Calculated properties

With vdW-DF2, we obtain for monoclinic P1 S3 Si1 [Pc, No. 7] an orientationally averaged effective hole mass (harmonic average) of 1.725 mₑ.
With HSE06, we obtain for a nanosheet of InTe (indium monotelluride) a calculated smallest valence-to-conduction band gap at the same k-point of 2.464 eV.
With HSE06@PBE, we obtain for wurtzite MgO [P63mc] (+1.6% uniaxial strain along [11-20]) a calculated smallest valence-to-conduction band gap at the same k-point of 4.945 eV. Measurements on unstrained MgO (Fm-3m) find a band gap of 7.8 eV.
With PET-OMat-S (machine-learned potential), we obtain for cubic In1 Li1 Lu4 S8 [F4̄3m, No. 216] an E_form of -1.75 eV per atom.
Calculations on Sr3CaSe4 [Cmmm] (-1.6% biaxial strain in the (001) plane) with PBE yield a lowest Γ-point phonon frequency excluding acoustic modes (imaginary reported as negative) of 65.76 1/cm.
With PBE, we obtain for trigonal Al6 Co1 Cu3 [P3m1, No. 156] a calculated gap between occupied and unoccupied bands at the sampled k-points (may overestimate the band gap, reported as 0 below 0.1 eV) of 0.00 eV.
With LDA, we obtain for MgZnO2 [Pmc21] (remark: doubtful: it includes the strain energy of another functional's geometry) an energy relative to the P3m1 ordering of -1.361 meV per atom.
Calculations on monoclinic FePS₃ (iron phosphorus trisulfide) [C2/m, No. 12] with MACE-MPA-0 (machine-learned potential) (remark: not the ground state; doubtful: it includes the strain energy of another functional's geometry) yield an E_form of -0.23 eV per atom.